First-principles data

crystal & space group & case & theory & remark & volume [Å³/atom] & measured \\
\hline
Ba4In & No. 87 & - & PBEsol & - & 49.2 & - \\
Cs2UBr6 & No. 225 & - & PBEsol & - & 37.0 & - \\
Al5N3PAs & No. 20 & - & PBEsol & - & 14.1 & - \\
SbInO3 & No. 8 & - & LDA & - & 15.2 & - \\
Ti2Si2MoC5 & No. 156 & P3m1 order with 12% unlike pairs & r2SCAN & - & 11.9 & - \\
Cd4HgSeTe4 & I4mm & - & PBEsol & - & 26.2 & - \\
Zr6CuBi2 & No. 189 & - & r²SCAN-L & - & 22.5 & - \\
LuLa3O & No. 221 & - & MACE-MPA-0 (machine-learned potential) & - & 27.7 & - \\
MoIr2Co & Ama2 & +2% uniaxial strain along [100] & PET-OMat-S (machine-learned potential) & - & 13.9 & - \\
NiPbH6 & No. 166 & -1.2% biaxial strain in the (10-10) plane & HSE06 & - & 9.0 & - \\
Nb2VPd12 & No. 87 & - & r2SCAN & - & 15.0 & - \\
Ac2CrAlO6 & No. 123 & - & AM05 & not the ground state & 11.7 & - \\
Cu3Se2 & R32 & at 12 GPa & PET-MAD-S 1.6 (machine-learned potential) & - & 14.9 & Cu3Se2 (P-421m) at ambient pressure: volume = 17.54 Å³/atom (diffraction) \\
Sc2ZrNiCu2Ga3 & No. 44 & - & SevenNet-0 (machine-learned potential) & - & 16.3 & - \\
Na2CdBr4 & No. 65 & - & LDA & - & 26.8 & - \\
TiIrGe & No. 187 & - & MACE-MPA-0 (machine-learned potential) & - & 15.1 & - \\
Al7PAs2Sb4 & No. 160 & at 4 GPa & PBEsol & - & 24.6 & - \\
Pd2Cu5 & C2/c & - & PBEsol & - & 12.4 & - \\
CrNbF6 & No. 123 & spins ferromagnetic & r2SCAN & - & 15.9 & CrNbF6 (I4/mmm): volume = 16.22 Å³/atom (293 K, diffraction) \\
NaLiGeTeO6 & R3 & -2% biaxial strain in the (0001) plane & HSE06 & - & 11.5 & - \\
In2B3N5 & No. 119 & - & SCAN+rVV10 & - & 9.0 & - \\
BaLaFeNbO6 & No. 8 & - & r2SCAN & - & 13.2 & - \\
IrMoO5 & No. 38 & at 2 GPa & PBEsol & - & 12.8 & - \\
Nb3InN & No. 63 & - & r2SCAN & - & 16.0 & - \\
AuCu2Ag & No. 123 & - & OFR2 & - & 14.2 & - \\
Y6As2SbBi3 & No. 12 & at 2 GPa & PET-MAD-S 1.6 (machine-learned potential) & - & 27.9 & - \\
Mg2AlBiO6 & R3 & +1.6% biaxial strain in the (0001) plane & PBEsol & - & 10.9 & - \\
Ir2Co3PtAl2 & No. 47 & -0.5% biaxial strain in the (001) plane & PET-OMat-S (machine-learned potential) & - & 13.0 & - \\
TaPd6Zn & No. 123 & at 3 GPa & PBEsol & - & 14.4 & - \\
Sb2S2Te & No. 139 & - & r²SCAN+D4 & - & 25.2 & - \\
C14H4Se12 & P21 & - & rVV10 & - & 17.9 & - \\
CsCoS2 & No. 160 & - & rVV10 & - & 21.4 & - \\